Computed values

Within PET-OMat-S (machine-learned potential), HfTiNb2N4 (P2/m) is found to have a volume per atom of 11 Å^3/atom.

Ba3SeTe2 (P-6m2, no. 187) (P-6m2 site ordering, fraction of unlike pairs = 19%) was studied in PET-OMat-S (machine-learned potential), where its volume per atom equals 42 Å^3/atom.

stannite-type Cu2ZnSnSe4 (under biaxial strain of +0.5% in the (100) plane) was studied in r²SCAN, where its volume per atom equals 23 Å^3/atom. Measurements on unstrained Cu2ZnSnSe4 (I-42m) find a volume of 22.93 Å³/atom (diffraction).

Within LDA, In5AlN6 (P31m, no. 157) is found to have a volume per atom of 14 Å^3/atom.